Computed values

With r2SCAN+D3(BJ), we obtain for MgZnCl4 (P-4m2) a unit cell dimension a of 3.757 Å and a unit-cell parameter c of 10.47 Å.
As measured, CaCoSi2O6 (C2/c) has a = 9.806, b = 8.952, c = 5.245 Å (powder X-ray diffraction, on the paper's own axes). Calculations on CaCoSi2O6 (C2/c) with DFT (PBEsol) yield a unit cell dimension a of 9.865 Å, a cell length b of 8.833 Å, a unit-cell parameter c of 5.181 Å, a calculated density of 3.833 g/cc, an average distance from each atom to its closest neighbor of 1.734 Å and an angle β between the conventional lattice vectors a and c of 105.4 degrees.